Sr$_{2}$SnO$_{4}$ (P4$_{2}$/ncm, tetragonal), substitutional W on the Sn site, 1-in-4 replacement by hybrid DFT (HSE06) -> computed largest gap near E$_{F}$ 2.896 eV, computed energy separation between the highest filled and lowest empty states 1.055 eV, M$_{tot}$ per cell 2 μ_B, largest local spin magnetic moment μ$_{spin}$ 1.049 μ_B [experimental value: undoped Sr2SnO4 (Cmce): optical gap 4.6 eV (roughly, at an unstated temperature, by optical absorption)]
(111)-oriented Na$_{2}$PdH$_{6}$ surface (Fm$\bar{3}$m, cubic), film thickness 4.2 Å by r2SCAN+rVV10 -> CBM depth below vacuum 1.97 eV
(101)-oriented VMo$_{4}$GeSi$_{2}$ surface (I4/mcm, tetragonal), film thickness 4.3 Å by PBEsol+DMFT -> maximum long-time d-shell magnetic moment in the paramagnetic phase 0.146 μ_B, maximum equal-time d-shell moment 1.838 μ_B, quasiparticle mass enhancement factor m*/m$_{b}$ 1.137
Bi$_{3}$Se$_{4}$ (R$\bar{3}$m, rhombohedral), substitutional Ca on the Bi site (site 2 of 2), 1-in-12 replacement by rVV10 -> ΔE$_{sub}$ -3.39 eV